Compound & Space group & System & Theory & Remark & Result & experiment \\
\hline
zirconium(IV) sulfide & R-3m, no. 166 & - & PET-OMat-S+D3(BJ) (machine-learned potential) & - & average lattice thermal conductivity at 300 K 9.973 W/(m K); κ_L perpendicular to c at 300 K 13.38 W/(m K); c-axis lattice thermal conductivity at 300 K 3.161 W/(m K); isotopically pure lattice thermal conductivity κ_pure at 300 K, averaged over x, y and z 10.11 W/(m K) & ZrS2 (P-3m1): thermal conductivity 2.22 W/(m K) \\
diindium pentatelluride & I4/m, no. 87 & - & r2SCAN & doubtful: two programs disagree under PBEsol & average lattice thermal conductivity at 300 K 2.210 W/(m K); κ_L perpendicular to c at 300 K 1.881 W/(m K); c-axis lattice thermal conductivity at 300 K 2.870 W/(m K); isotopically pure lattice thermal conductivity κ_pure at 300 K, averaged over x, y and z 2.233 W/(m K) & In2Te5 (C2/c): thermal conductivity 0.411 W/(m K) (along c, 300 K, less the electrons' part, PPMS two-probe thermal transport), thermal conductivity 0.916 W/(m K) (in the basal plane, 300 K, less the electrons' part, PPMS two-probe thermal transport) \\
NaSrP & F-43m, no. 216 & - & r2SCAN & - & average lattice thermal conductivity at 300 K 5.227 W/(m K); isotopically pure lattice thermal conductivity κ_pure at 300 K, averaged over x, y and z 5.236 W/(m K) & - \\
Zn6SeS5 & P31m, no. 157 & - & PET-MAD-S 1.6 (machine-learned potential) & - & average lattice thermal conductivity at 300 K 22.87 W/(m K); κ_L perpendicular to c at 300 K 22.89 W/(m K); c-axis lattice thermal conductivity at 300 K 22.84 W/(m K); isotopically pure lattice thermal conductivity κ_pure at 300 K, averaged over x, y and z 24.45 W/(m K) & - \\
zircon-type yttrium orthovanadate & - & at a pressure of 3 GPa & PET-OMAD-S+D3(BJ) (machine-learned potential) & - & average lattice thermal conductivity at 300 K 7.056 W/(m K); κ_L perpendicular to c at 300 K 6.024 W/(m K); c-axis lattice thermal conductivity at 300 K 9.121 W/(m K); isotopically pure lattice thermal conductivity κ_pure at 300 K, averaged over x, y and z 7.062 W/(m K) & YVO4 (I41/amd): thermal conductivity 7 W/(m K) (single crystal, along a, undoped, approximate literature average), thermal conductivity 9.5 W/(m K) (single crystal, along c, undoped, approximate literature average); YVO4 (I41/amd) at ambient pressure: thermal conductivity 8.9 W/(m K) (in the basal plane, 295 K, quasi-one-dimensional flash method) \\
ordered Sc0.25Al0.75N & Amm2, no. 38 & - & PET-MAD-S 1.6 (machine-learned potential) & - & average lattice thermal conductivity at 300 K 89.58 W/(m K); isotopically pure lattice thermal conductivity κ_pure at 300 K, averaged over x, y and z 89.65 W/(m K) & - \\
GaAl2P3 & I-4m2, no. 119 & at a pressure of 1 GPa & PET-OMat-S (machine-learned potential) & - & average lattice thermal conductivity at 300 K 42.16 W/(m K); κ_L perpendicular to c at 300 K 47.10 W/(m K); isotopically pure lattice thermal conductivity κ_pure at 300 K, averaged over x, y and z 43.10 W/(m K) & - \\
silicon & P21/m, no. 11 & at a pressure of 4 GPa & PET-OMAD-S (machine-learned potential) & - & average lattice thermal conductivity at 300 K 28.07 W/(m K); isotopically pure lattice thermal conductivity κ_pure at 300 K, averaged over x, y and z 28.65 W/(m K) & Si (Fd-3m) at ambient pressure: thermal conductivity 157 W/(m K) (intrinsic, pure) \\
Sc2PbSnO6 & R-3, no. 148 & - & r2SCAN & doubtful & average lattice thermal conductivity at 300 K 2.984 W/(m K); c-axis lattice thermal conductivity at 300 K 2.236 W/(m K); isotopically pure lattice thermal conductivity κ_pure at 300 K, averaged over x, y and z 2.989 W/(m K) & - \\
InAl2PAs2 & I-4m2, no. 119 & at a pressure of 3 GPa & PET-OMat-S (machine-learned potential) & - & average lattice thermal conductivity at 300 K 15.86 W/(m K); κ_L perpendicular to c at 300 K 18.57 W/(m K); isotopically pure lattice thermal conductivity κ_pure at 300 K, averaged over x, y and z 15.88 W/(m K) & - \\
YScV2O8 & I-4m2, no. 119 & - & PET-OMAD-S (machine-learned potential) & - & average lattice thermal conductivity at 300 K 2.909 W/(m K); κ_L perpendicular to c at 300 K 2.549 W/(m K); c-axis lattice thermal conductivity at 300 K 3.628 W/(m K); isotopically pure lattice thermal conductivity κ_pure at 300 K, averaged over x, y and z 2.912 W/(m K) & - \\
ScInAl2N4 & P2/m & at 2 GPa & PET-MAD-S 1.6 (machine-learned potential) & - & average lattice thermal conductivity at 300 K 16.39 W/(m K); isotopically pure lattice thermal conductivity κ_pure at 300 K, averaged over x, y and z 16.40 W/(m K) & - \\
NaMgAs & P4/nmm, no. 129 & - & PET-OMat-S (machine-learned potential) & - & average lattice thermal conductivity at 300 K 1.824 W/(m K); κ_L perpendicular to c at 300 K 2.168 W/(m K); c-axis lattice thermal conductivity at 300 K 1.136 W/(m K); isotopically pure lattice thermal conductivity κ_pure at 300 K, averaged over x, y and z 1.857 W/(m K) & - \\
zinc-blende aluminum antimonide & - & at a pressure of 1 GPa & PBEsol & - & average lattice thermal conductivity at 300 K 41.02 W/(m K); isotopically pure lattice thermal conductivity κ_pure at 300 K, averaged over x, y and z 41.88 W/(m K) & AlSb (F-43m) at ambient pressure: thermal conductivity 0.56 W/(cm K) \\
YSc2InN4 & Pmmm, no. 47 & - & PBEsol & doubtful & average lattice thermal conductivity at 300 K 6.019 W/(m K); isotopically pure lattice thermal conductivity κ_pure at 300 K, averaged over x, y and z 6.021 W/(m K) & - \\
Al6As5Sb & C222, no. 21 & at a pressure of 1 GPa & PET-OMAD-S+D3(BJ) (machine-learned potential) & - & average lattice thermal conductivity at 300 K 32.84 W/(m K); isotopically pure lattice thermal conductivity κ_pure at 300 K, averaged over x, y and z 33.13 W/(m K) & - \\
zinc-blende GaSb & F-43m & - & PET-OMat-S (machine-learned potential) & - & average lattice thermal conductivity at 300 K 25.27 W/(m K); isotopically pure lattice thermal conductivity κ_pure at 300 K, averaged over x, y and z 25.82 W/(m K) & thermal conductivity 0.35 W/(cm K) (cubic, 298 K) \\
Cd5ZnTe6 & P3m1, no. 156 & - & PET-OMat-S (machine-learned potential) & - & average lattice thermal conductivity at 300 K 3.642 W/(m K); κ_L perpendicular to c at 300 K 3.483 W/(m K); c-axis lattice thermal conductivity at 300 K 3.958 W/(m K); isotopically pure lattice thermal conductivity κ_pure at 300 K, averaged over x, y and z 3.690 W/(m K) & - \\
zirconium diselenide & P21/m, no. 11 & - & PET-OMAD-S (machine-learned potential) & - & average lattice thermal conductivity at 300 K 5.701 W/(m K); isotopically pure lattice thermal conductivity κ_pure at 300 K, averaged over x, y and z 5.833 W/(m K) & - \\
rock-salt magnesium selenide & - & uniaxially strained by -0.75% along [111] & r2SCAN & - & average lattice thermal conductivity at 300 K 11.30 W/(m K); κ_L perpendicular to c at 300 K 11.06 W/(m K); c-axis lattice thermal conductivity at 300 K 11.77 W/(m K); isotopically pure lattice thermal conductivity κ_pure at 300 K, averaged over x, y and z 11.68 W/(m K) & - \\
In2AlP2As & I-4m2, no. 119 & at a pressure of 1 GPa & PET-OMAD-S (machine-learned potential) & - & average lattice thermal conductivity at 300 K 16.91 W/(m K); κ_L perpendicular to c at 300 K 19.54 W/(m K); isotopically pure lattice thermal conductivity κ_pure at 300 K, averaged over x, y and z 16.94 W/(m K) & - \\
Ruddlesden-Popper strontium orthotitanate & - & - & PET-OMat-S (machine-learned potential) & - & average lattice thermal conductivity at 300 K 4.353 W/(m K); κ_L perpendicular to c at 300 K 5.115 W/(m K); c-axis lattice thermal conductivity at 300 K 2.830 W/(m K); isotopically pure lattice thermal conductivity κ_pure at 300 K, averaged over x, y and z 4.363 W/(m K) & Sr2TiO4 (I4/mmm): thermal conductivity 2.9 W/(m K) (film, 200 nm, along c, 295 K, time-domain thermoreflectance) \\
TlGaSe2 & Pmn21 & - & PBEsol & - & average lattice thermal conductivity at 300 K 1.191 W/(m K); isotopically pure lattice thermal conductivity κ_pure at 300 K, averaged over x, y and z 1.197 W/(m K) & - \\
TlBiS2 & R-3m & at 0.5 GPa & PBEsol & doubtful & average lattice thermal conductivity at 300 K 1.487 W/(m K); κ_L perpendicular to c at 300 K 1.596 W/(m K); c-axis lattice thermal conductivity at 300 K 1.269 W/(m K); isotopically pure lattice thermal conductivity κ_pure at 300 K, averaged over x, y and z 1.488 W/(m K) & TlBiS2 (R-3m) at ambient pressure: thermal conductivity 0.875 W/(m K) (300 K) \\